First-principles data

compound  space group  case  measured  functional  remark  ionization energy [eV]
TiSnS4  C2/m  sheet, 3 layers  -  r²SCAN  -  6.65
ZnTe(110)  -  thickness t = 17.5 Å  ionisation energy = 5.76 eV ((110) face)  PBE+D3  -  5.13
Zr3Se2S4  P-1  sheet, 2 layers  -  vdW-DF-C09  -  6.13
rhombohedral GeSe  #160  two-dimensional structure, 2 monolayers  GeSe (orthorhombic (GeS-type, Pnma)): ionisation energy = 5.47 eV (photoemission)  DFT-LDA  doubtful  5.04